AlB2-type BaGa2 (space group P6/mmm, No. 191) | optB88-vdW | ΔHf -0.5 eV per atom
CuMn2InTe4 (space group I-42m) | DFT-PBEsol | ΔHf -0.1 eV per atom
chalcopyrite AgInS2 (space group I-42d) | DFT (LDA) (remark: doubtful: it includes the strain energy of another functional's geometry) | ΔHf -0.5 eV per atom
LaMo2Ga2C (space group P4/mmm, No. 123) | vdW-DF3-opt2 | ΔHf -0.4 eV per atom
hafnium indium carbide (space group R-3m, No. 166) | hybrid DFT (HSE06) | ΔHf -0.8 eV per atom
hafnium disilicide (space group P6222, No. 180) | RPA@r2SCAN | ΔHf -0.4 eV per atom
Na2K2SSe (space group P4mm, No. 99) | DFT (r2SCAN) | ΔHf -1.1 eV per atom
RbPN2 (space group Fd-3m, No. 227) | PET-MAD-S 1.6 (machine-learned potential) | ΔHf -0.7 eV per atom
TiMo3S5Te3 (space group P3m1, No. 156) | GAM (remark: doubtful: it includes the strain energy of another functional's geometry) | ΔHf -0.3 eV per atom
InLaCuGa2 (space group I-4m2, No. 119) | AM05 | ΔHf -0.5 eV per atom
Hg3Zn2Se2Te3 (space group Imm2, No. 44) | DFT (r2SCAN) | ΔHf -0.4 eV per atom
Sc2NiTl (space group P4/mmm) | DFT-PBEsol | ΔHf -0.4 eV per atom
Pb5S4Te (space group P3m1) | DFT-PBEsol | ΔHf -0.4 eV per atom
NiAs-type magnesium telluride | DFT (r2SCAN) | ΔHf -1.0 eV per atom; vs experimental value: MgTe (P63mc): formation enthalpy = -208 kJ/mol, or -1.08 eV/atom (powder, tabulated experimental enthalpy)
TaTiW8 (space group P-1, No. 2) | r2SCAN+SOC | ΔHf -0.1 eV per atom
KSrTi2O6 (space group P4/mmm, No. 123) | hybrid DFT (HSE06) | ΔHf -2.7 eV per atom